DFT results

Al2PAs (space group Cm), germanium substituting for arsenic (Ge_{As}) (site 2 of 2), 1-in-12 replacement; DFT-PBE; a-axis length: 13.20 Å; cell parameter along the b axis: 3.950 Å; cell length c: 6.916 Å; average distance from the dopant site to its 4 nearest neighbors: 2.474 Å; relative change in volume per atom: 0.235 %
Mg3P2 (space group Ia-3); DFT (LDA); a-axis length: 11.89 Å; vs measured: a = 12.01 Å (Mn2O3 type)
LaRhSi3 (space group I4mm), Pd substituting for Rh, 20% Pd; DFT-PBEsol; a-axis length: 4.259 Å; cell length c: 9.739 Å; average distance from the dopant site to its 5 nearest neighbors: 2.422 Å; relative change in volume per atom: 0.352 %
MoCoNiSi3 (space group R3m), iron substituting for cobalt (Fe_{Co}), 25% Fe-doped; DFT-PBEsol; a-axis length: 3.790 Å; cell length c: 19.35 Å; average distance from the dopant site to its 8 nearest neighbors: 2.333 Å; relative change in volume per atom: 0.166 %
Al2NP (space group R-3m); DFT-PBEsol; a-axis length: 3.142 Å; cell length c: 16.58 Å
W4S3Se5 (space group P3m1), arsenic substituting for sulfur (As_{S}) (site 3 of 3), 16.7% As-doped; r2SCAN+D3(BJ); a-axis length: 3.252 Å; cell length c: 25.69 Å; average distance from the dopant site to its 3 nearest neighbors: 2.560 Å; relative change in volume per atom: 0.358 %
TaRuSb (space group F-43m), vanadium substituting for tantalum, 1-in-8 replacement; DFT-PBEsol; a-axis length: 6.107 Å; average distance from the dopant site to its 4 nearest neighbors: 2.627 Å; relative change in volume per atom: -0.797 %
Zr2AlN (space group P63/mmc), germanium substituting for aluminum (Ge_{Al}), 25% Ge-doped; DFT-PBE; a-axis length: 3.255 Å; cell length c: 14.28 Å; average distance from the dopant site to its 12 nearest neighbors: 3.068 Å; relative change in volume per atom: -0.808 %
LiSbSe2 (space group P21/m), Ge substituting for Sb, 25% Ge; DFT-PBE; a-axis length: 5.624 Å; cell parameter along the b axis: 5.624 Å; cell length c: 5.968 Å; average distance from the dopant site to its 4 nearest neighbors: 2.699 Å; relative change in volume per atom: -4.632 %
orthorhombic Sr2Si (space group Pnma); DFT-PBE; a-axis length: 8.129 Å; cell parameter along the b axis: 5.151 Å; cell length c: 9.607 Å; calculated density: 3.357 g/cm^3; mean distance to the closest neighbouring atom: 3.208 Å; closest atom–atom distance: 3.183 Å; vs measured: a = 8.11, b = 5.15, c = 9.54 Å (diffraction, on the paper's own axes)
AgCu5Sn2 (space group Pmm2); DFT-r2SCAN; a-axis length: 4.330 Å; cell parameter along the b axis: 5.789 Å; cell length c: 4.760 Å
anatase-type ZrO2 (space group I41/amd), F substituting for O, 5% F; DFT-r2SCAN; a-axis length: 4.044 Å; cell length c: 10.62 Å; average distance from the dopant site to its 3 nearest neighbors: 2.250 Å; relative change in volume per atom: 0.755 %